O6 Si1 Sn1 Zn2 (#146) ((0001) biaxial strain, ε = +2%) was studied in GGA-PBE, where its electron effective mass equals 0.22 m_e. ordered Ta0.8Nb0.2C (#139) (applied [001]–[110] shear of +1.2%) was studied in GGA-PBE, where its density of states within about 0.2 eV of the Fermi energy equals 0.325 states/eV per atom, its strain-induced change in total energy equals 0.926 meV/atom and its shear component of the stress tensor equals 2.152 GPa. Within PW91+U, TiSiO4 (Cmmm) is found to have a static dielectric constant ε_0 of 24. In experiments on Ti0.5Si0.5O2 (alloy), the static permittivity is 23 (sol-gel film calcined at 600 C, 0.5 kHz to 13 MHz, approximate). A sheet of AsSbSeTe2 was studied in rSCAN, where its VBM depth below vacuum equals 4.8 eV. Br1 Cs1 I5 Rb1 Sn1 (#44) was studied in GGA-PBEsol, where its ΔE_f equals -1.2 eV per atom. Co6 Pd1 (#12) ((001) biaxial strain, ε = -2.4%) was studied in MEAM (force field), where its volume equals 11 A^3/atom. Within B3LYP, Ga2 Li1 Na1 Se4 (#20) (+1.5% strain along [010], no Poisson relaxation) is found to have a calculated bandgap energy of 3.1 eV. Within GGA-PBEsol, InGaAlP3 (Cm) (-0.5% uniaxial strain along [010]) is found to have a volume of 22 A^3/atom. LaYO3 (P3m1) was studied in GGA-PBE, where its volume equals 15 A^3/atom. C5 Ge1 Si2 (#8) (uniaxial strain ε = -2% along [100]) was studied in GGA-PBE, where its strain-induced change in total energy equals 7.043 meV/atom and its uniaxial normal stress (compression negative) equals -11.74 GPa. Within PET-MAD-S 1.6 (machine-learned potential), La3YO6 (P3m1) (+1% biaxial strain in the (0001) plane, other dimensions held) is found to have a strain-induced change in total energy of 3.146 meV/atom and an average in-plane stress (σ_xx + σ_yy)/2 (tensile > 0) of 3.167 GPa. Within PBE0@PBE, GaAlO3 (Cm) (+1.5% biaxial strain in the (001) plane) is found to have a calculated bandgap energy of 5.6 eV. When GaAlO3 (alloy, R-3c) is measured, the band gap is 6.45 eV (film, XPS energy-loss onset). Within MACE-MPA-0 (machine-learned potential), Bi2 O6 Pb1 Zn1 (#146) is found to have a lowest zone-center optical phonon frequency (negative if imaginary) of 76.96 cm-1. Ba2ScTaO6 (P4/mmm) was studied in PET-OMat-S (machine-learned potential), where its lowest zone-center optical phonon frequency (negative if imaginary) equals -110.4 cm-1. Within GGA-PBE, Cu7 In3 (#5) (uniaxial strain ε = -2% along [010]) is found to have a lattice parameter a of 9.408 Å, a cell parameter along the b axis of 4.703 Å, a unit cell dimension c of 7.349 Å, a mass per unit volume of 8.783 g/cc, an average nearest-neighbor distance of 2.644 Å and a minimum first-shell distance around In of 2.661 Å. Within PET-OMat-S (machine-learned potential), Cl1 Hf2 N1 (#187) is found to have a G_VRH of 77.19 GPa, an aggregate Young's modulus Y (VRH) of 192.0 GPa, an elastic stiffness constant C11 of 310.3 GPa, an elastic stiffness constant C12 of 89.15 GPa, an elastic stiffness constant C13 of 47.53 GPa and an elastic stiffness constant C33 of 182.9 GPa. Within GGA-PBE, vanadium nitride (#194) ((0001) biaxial strain, ε = +1.5%) is found to have a volume of 9 A^3/atom. In the lab, unstrained VN (Fm-3m) shows a volume of 8.79 Å³/atom (diffraction). Within GGA-PBEsol, Bi3 Sr4 (#220) (uniaxial strain ε = +2.4% along [111]) is found to have a strain-induced change in total energy of 1.606 meV/atom and a uniaxial normal stress (compression negative) of 0.708 GPa. Ba3 Co1 Cr1 O6 (#167) was studied in PBE+U, where its volume equals 15 A^3/atom. Within GGA-PBEsol, Heusler LiAg2Sn (remark: without LO-TO splitting) is found to have a top zone-centre optical mode of 294 cm-1. Within GGA-PBEsol, a sheet of GaSbTe2Se (remark: doubtful) is found to have a WF of 5.4 eV. Within HSE06, Sc2InN3 (Immm) (-1.2% biaxial strain in the (001) plane) is found to have a calculated minimum direct band gap of 2.800 eV. S2 Sb1 Se2 Ta1 (#187) (uniaxial strain ε = -1% along [11-20]) was studied in vdW-DF-C09, where its calculated bandgap energy equals 0.0 eV. MoCuAl10 (R-3) was studied in EAM (force field), where its volume equals 16 A^3/atom. Within GGA-PBE, an isolated sheet of Bi1 In1 Sb4 Se6 Te3 (isotropic in-plane strain of +4.8%) (remark: doubtful) is found to have an electron affinity χ of 4.8 eV. Cu2SeBr2 (Pmmm) (at 4 GPa) was studied in r2SCAN+D3(BJ), where its lattice parameter a equals 3.506 Å, its cell parameter along the b axis equals 3.448 Å, its unit cell dimension c equals 9.351 Å, its mass per unit volume equals 5.375 g/cc, its average nearest-neighbor distance equals 2.319 Å and its minimum first-shell distance around Se equals 2.341 Å. indium monoselenide (#194) was studied in PBEsol+D3(BJ), where its density of states at the Fermi energy equals 0.297 states/eV per atom and its Fermi-surface average of v_F equals 8.146 10⁵ m/s. F6 K1 Na1 Zn2 (#225) (P = 3 GPa) was studied in GGA-PBE, where its volume equals 13 A^3/atom. Mg2 O3 Zn1 (#139) (applied [001]–[110] shear of +4.5%) was studied in GGA-PBE, where its calculated bandgap energy equals 2.4 eV. demicheleite-(Cl) (BiSCl) (Pnma) (-3% uniaxial strain along [010]) was studied in HSE06@PBE, where its calculated minimum direct band gap equals 2.648 eV. In the lab, unstrained BiSCl (SbSI type, Pnma) shows a band gap of 1.89 eV. C2 Ga2 P1 (#139) was studied in r²SCAN, where its calculated bandgap energy equals 0.0 eV. Within GGA-PBEsol, HfSiO4 (Cmmm) (at 5 GPa) is found to have a hole effective mass (harmonic mean over directions) of 1.599 m_e.